r2SCAN gives TmCoSn (Pnma, No. 62) a plasma frequency of 1.60 eV, a rms Fermi velocity of 1.95 ×10⁵ m/s, a resistivity times mean free path of 41.2 ×10⁻¹⁶ Ω m², a lowest plasma frequency of 1.51 eV, a highest plasma frequency of 1.67 eV and a resistivity times mean free path along best axis of 40.6 ×10⁻¹⁶ Ω m².
r2SCAN predicts that Ta₂Mn₅AlB₂ (P4/mbm, No. 127) has a plasma frequency of 2.83 eV, a rms Fermi velocity of 3.05 ×10⁵ m/s, a resistivity times mean free path of 22.0 ×10⁻¹⁶ Ω m², a lowest plasma frequency of 1.94 eV, a highest plasma frequency of 4.07 eV and a resistivity times mean free path along best axis of 12.3 ×10⁻¹⁶ Ω m².
r2SCAN predicts that Fe3Cu (Cmmm) has a plasma frequency of 6.47 eV, a rms Fermi velocity of 6.42 ×10⁵ m/s, a resistivity times mean free path of 9.29 ×10⁻¹⁶ Ω m², a lowest plasma frequency of 5.77 eV, a highest plasma frequency of 6.93 eV and a resistivity times mean free path along best axis of 7.19 ×10⁻¹⁶ Ω m².
r2SCAN predicts that Y₂Ni (C2/m, No. 12) has a plasma frequency of 2.61 eV, a rms Fermi velocity of 2.74 ×10⁵ m/s, a resistivity times mean free path of 21.6 ×10⁻¹⁶ Ω m², a lowest plasma frequency of 1.88 eV, a highest plasma frequency of 3.10 eV and a resistivity times mean free path along best axis of 16.0 ×10⁻¹⁶ Ω m².
r2SCAN gives rock-salt americium phosphide a plasma frequency of 3.07 eV, a rms Fermi velocity of 2.58 ×10⁵ m/s, a resistivity times mean free path of 14.1 ×10⁻¹⁶ Ω m² and a spin polarisation of current of 100 %.
r2SCAN gives Na₂YF₆ (P6̄2m, No. 189) a plasma frequency of 0.85 eV, a rms Fermi velocity of 0.61 ×10⁵ m/s, a resistivity times mean free path of 45.4 ×10⁻¹⁶ Ω m², a lowest plasma frequency of 0.56 eV, a highest plasma frequency of 1.24 eV and a resistivity times mean free path along best axis of 24.0 ×10⁻¹⁶ Ω m².
r2SCAN predicts that FeNiP (P-62m) has a plasma frequency of 2.15 eV, a rms Fermi velocity of 1.92 ×10⁵ m/s, a resistivity times mean free path of 22.4 ×10⁻¹⁶ Ω m², a lowest plasma frequency of 1.97 eV, a highest plasma frequency of 2.23 eV and a resistivity times mean free path along best axis of 21.4 ×10⁻¹⁶ Ω m².
r2SCAN predicts that Ca2MgPt2Ga3 (Cm) has a plasma frequency of 4.22 eV, a rms Fermi velocity of 5.76 ×10⁵ m/s, a resistivity times mean free path of 17.1 ×10⁻¹⁶ Ω m², a lowest plasma frequency of 3.06 eV, a highest plasma frequency of 4.95 eV and a resistivity times mean free path along best axis of 12.1 ×10⁻¹⁶ Ω m².
r2SCAN gives SrIrAl3 (Imma) a plasma frequency of 1.91 eV, a rms Fermi velocity of 3.37 ×10⁵ m/s, a resistivity times mean free path of 47.1 ×10⁻¹⁶ Ω m², a lowest plasma frequency of 1.67 eV, a highest plasma frequency of 2.05 eV and a resistivity times mean free path along best axis of 40.0 ×10⁻¹⁶ Ω m².
r²SCAN+rVV10 gives La5Si2P2 (Cmce) a plasma frequency of 1.83 eV, a rms Fermi velocity of 2.01 ×10⁵ m/s, a resistivity times mean free path of 31.6 ×10⁻¹⁶ Ω m², a lowest plasma frequency of 1.66 eV, a highest plasma frequency of 1.97 eV and a resistivity times mean free path along best axis of 27.6 ×10⁻¹⁶ Ω m².
r2SCAN predicts that Rh₂TaSn (I4/mmm, No. 139) has a plasma frequency of 3.64 eV, a rms Fermi velocity of 3.53 ×10⁵ m/s, a resistivity times mean free path of 14.8 ×10⁻¹⁶ Ω m², a lowest plasma frequency of 3.61 eV, a highest plasma frequency of 3.66 eV and a resistivity times mean free path along best axis of 14.0 ×10⁻¹⁶ Ω m².
r2SCAN predicts that PtAu (Cmmm) has a plasma frequency of 7.51 eV, a rms Fermi velocity of 8.19 ×10⁵ m/s, a resistivity times mean free path of 7.65 ×10⁻¹⁶ Ω m², a lowest plasma frequency of 6.94 eV, a highest plasma frequency of 8.05 eV and a resistivity times mean free path along best axis of 6.54 ×10⁻¹⁶ Ω m².
r2SCAN predicts that TiV₃S₈ (P6₃mc, No. 186) has a plasma frequency of 0.62 eV, a rms Fermi velocity of 1.41 ×10⁵ m/s, a resistivity times mean free path of 246 ×10⁻¹⁶ Ω m², a lowest plasma frequency of 0.47 eV, a highest plasma frequency of 0.85 eV and a resistivity times mean free path along best axis of 173 ×10⁻¹⁶ Ω m².
r2SCAN gives Ca₂Mg₃Zn (R3̄m, No. 166) a plasma frequency of 5.25 eV, a rms Fermi velocity of 6.34 ×10⁵ m/s, a resistivity times mean free path of 12.7 ×10⁻¹⁶ Ω m², a lowest plasma frequency of 5.14 eV, a highest plasma frequency of 5.46 eV and a resistivity times mean free path along best axis of 11.9 ×10⁻¹⁶ Ω m².
r2SCAN gives HfZr2Co (Pnma) a plasma frequency of 2.05 eV, a rms Fermi velocity of 1.64 ×10⁵ m/s, a resistivity times mean free path of 20.4 ×10⁻¹⁶ Ω m², a lowest plasma frequency of 1.94 eV, a highest plasma frequency of 2.14 eV and a resistivity times mean free path along best axis of 19.7 ×10⁻¹⁶ Ω m².
r2SCAN predicts that Ti₂RhCu (P4/mmm, No. 123) has a plasma frequency of 3.09 eV, a rms Fermi velocity of 2.93 ×10⁵ m/s, a resistivity times mean free path of 16.6 ×10⁻¹⁶ Ω m², a lowest plasma frequency of 2.73 eV, a highest plasma frequency of 3.25 eV and a resistivity times mean free path along best axis of 16.0 ×10⁻¹⁶ Ω m².
r2SCAN gives Ba4Zn3Ga5 (P-6m2) a plasma frequency of 3.72 eV, a rms Fermi velocity of 5.33 ×10⁵ m/s, a resistivity times mean free path of 21.1 ×10⁻¹⁶ Ω m², a lowest plasma frequency of 0.59 eV, a highest plasma frequency of 4.54 eV and a resistivity times mean free path along best axis of 14.3 ×10⁻¹⁶ Ω m².
r2SCAN predicts that Pd₈Sn₂Bi (C2/m, No. 12) has a plasma frequency of 4.95 eV, a rms Fermi velocity of 6.24 ×10⁵ m/s, a resistivity times mean free path of 13.3 ×10⁻¹⁶ Ω m², a lowest plasma frequency of 4.49 eV, a highest plasma frequency of 5.25 eV and a resistivity times mean free path along best axis of 12.3 ×10⁻¹⁶ Ω m².
r2SCAN gives Au4GaSn5 (Immm) a plasma frequency of 5.36 eV, a rms Fermi velocity of 8.35 ×10⁵ m/s, a resistivity times mean free path of 15.2 ×10⁻¹⁶ Ω m², a lowest plasma frequency of 4.51 eV, a highest plasma frequency of 6.30 eV and a resistivity times mean free path along best axis of 11.7 ×10⁻¹⁶ Ω m².
r2SCAN gives Y₂Pd₃AlSi₄ (P4̄m2, No. 115) a plasma frequency of 4.13 eV, a rms Fermi velocity of 6.33 ×10⁵ m/s, a resistivity times mean free path of 20.1 ×10⁻¹⁶ Ω m², a lowest plasma frequency of 2.61 eV, a highest plasma frequency of 4.72 eV and a resistivity times mean free path along best axis of 16.2 ×10⁻¹⁶ Ω m².
r2SCAN predicts that Mo₃PdN (Pm3̄m, No. 221) has a plasma frequency of 5.68 eV, a rms Fermi velocity of 4.89 ×10⁵ m/s and a resistivity times mean free path of 7.76 ×10⁻¹⁶ Ω m².
r2SCAN gives Zr₂TiZn₂ (Cmmm, No. 65) a plasma frequency of 2.60 eV, a rms Fermi velocity of 2.31 ×10⁵ m/s, a resistivity times mean free path of 17.8 ×10⁻¹⁶ Ω m², a lowest plasma frequency of 2.38 eV, a highest plasma frequency of 2.95 eV and a resistivity times mean free path along best axis of 14.3 ×10⁻¹⁶ Ω m².
r2SCAN gives ZrMnB₄ (Pbam, No. 55) a plasma frequency of 1.90 eV, a rms Fermi velocity of 2.29 ×10⁵ m/s, a resistivity times mean free path of 33.5 ×10⁻¹⁶ Ω m², a lowest plasma frequency of 1.81 eV, a highest plasma frequency of 2.01 eV and a resistivity times mean free path along best axis of 32.0 ×10⁻¹⁶ Ω m².
r2SCAN predicts that LaYPt₂ (Amm2, No. 38) has a plasma frequency of 4.56 eV, a rms Fermi velocity of 5.48 ×10⁵ m/s, a resistivity times mean free path of 13.6 ×10⁻¹⁶ Ω m², a lowest plasma frequency of 3.52 eV, a highest plasma frequency of 5.16 eV and a resistivity times mean free path along best axis of 11.2 ×10⁻¹⁶ Ω m².
r2SCAN predicts that Sc5ZrPd4 (P4/mmm) has a plasma frequency of 4.78 eV, a rms Fermi velocity of 4.97 ×10⁵ m/s, a resistivity times mean free path of 11.4 ×10⁻¹⁶ Ω m², a lowest plasma frequency of 3.07 eV, a highest plasma frequency of 5.43 eV and a resistivity times mean free path along best axis of 9.25 ×10⁻¹⁶ Ω m².
r2SCAN predicts that Zr₂Mo₃Co (P6₃/mmc, No. 194) has a plasma frequency of 2.92 eV, a rms Fermi velocity of 2.61 ×10⁵ m/s, a resistivity times mean free path of 16.1 ×10⁻¹⁶ Ω m², a lowest plasma frequency of 2.37 eV, a highest plasma frequency of 3.15 eV and a resistivity times mean free path along best axis of 13.9 ×10⁻¹⁶ Ω m².
r2SCAN predicts that TiPd₆Ag (P4/mmm, No. 123) has a plasma frequency of 4.45 eV, a rms Fermi velocity of 3.66 ×10⁵ m/s, a resistivity times mean free path of 10.6 ×10⁻¹⁶ Ω m², a lowest plasma frequency of 3.76 eV, a highest plasma frequency of 4.76 eV and a resistivity times mean free path along best axis of 9.70 ×10⁻¹⁶ Ω m².
r2SCAN predicts that Zr₂FeCo₆ (C2/m, No. 12) has a plasma frequency of 3.01 eV, a rms Fermi velocity of 2.45 ×10⁵ m/s, a resistivity times mean free path of 16.3 ×10⁻¹⁶ Ω m², a lowest plasma frequency of 2.53 eV, a highest plasma frequency of 3.34 eV and a resistivity times mean free path along best axis of 14.6 ×10⁻¹⁶ Ω m².
r2SCAN predicts that silver (Ag) (R3̄m, No. 166) has a plasma frequency of 9.21 eV, a rms Fermi velocity of 14.4 ×10⁵ m/s, a resistivity times mean free path of 8.56 ×10⁻¹⁶ Ω m², a lowest plasma frequency of 9.20 eV, a highest plasma frequency of 9.23 eV and a resistivity times mean free path along best axis of 8.28 ×10⁻¹⁶ Ω m². In experiments on Ag (Fm-3m), the plasma energy is 9.01 eV (Drude fit by eye to infrared optical constants).
r2SCAN predicts that Sr₂IrPtIn₄ (Amm2, No. 38) has a plasma frequency of 3.90 eV, a rms Fermi velocity of 5.85 ×10⁵ m/s, a resistivity times mean free path of 19.6 ×10⁻¹⁶ Ω m², a lowest plasma frequency of 3.01 eV, a highest plasma frequency of 4.30 eV and a resistivity times mean free path along best axis of 16.6 ×10⁻¹⁶ Ω m².
r2SCAN predicts that ScWC₂ (R3̄m, No. 166) has a plasma frequency of 5.22 eV, a rms Fermi velocity of 5.35 ×10⁵ m/s, a resistivity times mean free path of 10.2 ×10⁻¹⁶ Ω m², a lowest plasma frequency of 4.98 eV, a highest plasma frequency of 5.34 eV and a resistivity times mean free path along best axis of 9.95 ×10⁻¹⁶ Ω m².
r2SCAN predicts that TbRuGe (Pnma, No. 62) has a plasma frequency of 2.88 eV, a rms Fermi velocity of 2.81 ×10⁵ m/s, a resistivity times mean free path of 18.3 ×10⁻¹⁶ Ω m², a lowest plasma frequency of 2.09 eV, a highest plasma frequency of 3.56 eV and a resistivity times mean free path along best axis of 13.1 ×10⁻¹⁶ Ω m².